crystal & symmetry & system & theory & remark & volume [Å3/atom] & experiment \\
\hline
In2GaAlS6 & P-6m2 & - & DFT (PBE) & - & 21.4 & - \\
CuSbSe$_2$ & R3m, #160 & - & PET-OMAD-S (machine-learned potential) & - & 25.0 & - \\
ordered Sn$_{0.3}$Ge$_{0.3}$Si$_{0.4}$ & Imm2, #44 & -1.5% biaxial strain in the (001) plane & GFN1-xTB (tight binding) & - & 25.3 & - \\
YSc$_3$Al$_2$N$_6$ & C2, #5 & +2% biaxial strain in the (001) plane & r2SCAN meta-GGA & - & 11.4 & - \\
ordered Ga$_{0.5}$Al$_{0.5}$P & R3m, #160 & -1.5% biaxial strain in the (0001) plane & GFN1-xTB (tight binding) & - & 22.5 & - \\
YScSi$_2$O$_7$ & C2, #5 & - & DFT (PBEsol) & - & 12.1 & - \\
InGaP2 & P3m1 & - & PBE+D3 & - & 23.3 & - \\
zabuyelite (Li$_2$CO$_3$) & - & +1.6% biaxial strain in the (001) plane & DFT (PBEsol) & - & 9.7 & unstrained Li2CO3 (C2/c): volume 9.74 Å³/atom (diffraction) \\
GaB4P5 & Imm2 & at 0.5 GPa & DFT (PBE) & - & 13.3 & - \\
Hf$_2$CuZnSi$_4$ & P$\bar{4}$m2, #115 & - & PET-OMAD-S (machine-learned potential) & - & 15.1 & - \\
ZrTi$_6$PtSi$_8$ & Pm, #6 & +0.75% uniaxial strain along [001] & PET-OMat-S (machine-learned potential) & - & 15.4 & - \\
MgNiF4 & Cmmm & - & DFT (PBEsol) & - & 10.9 & - \\
GdPt$_5$ & P6/mmm, #191 & - & PET-OMat-S (machine-learned potential) & - & 18.5 & - \\
B2 VRu & - & - & SevenNet-l3i5 (machine-learned potential) & - & 13.7 & volume 13.37 Å³/atom (diffraction) \\
KZnLuH6 & P3m1 & - & r2SCAN meta-GGA & doubtful: it relaxed to a cell whose proportions differ from the given one's by over 8% & 11.1 & - \\
W$_2$MoSi$_6$ & C222, #21 & at 4 GPa & DFT (PBEsol) & - & 13.1 & - \\